First-principles data

Crystal; Space group; observed; Method; Volume [Å³/atom]
Li2Tl2SiS4; C222; -; DFT (r2SCAN); 22.4
InSnCl3; Cmcm; -; r²SCAN+rVV10; 28.9
Li1 Nb1 Pt1 Zn1; F-43m, no. 216; -; DFT (PBE); 14.8
S4 Ti1 Tl4; P2_1/c, no. 14; -; r²SCAN+rVV10; 27.8
Ba1 Cs2 F4 Hg2; P-1, no. 2; -; r²SCAN+rVV10; 27.1
I-copper tungsten selenide; -; -; DFT (r2SCAN); 24.8
Al2 Mg3 N4; P-3m1, no. 164; -; DFT (r2SCAN); 11.1
digold sulfide (Au2S); Pn-3m, no. 224; volume = 21.09 Å³/atom (diffraction); r²SCAN+rVV10; 24.1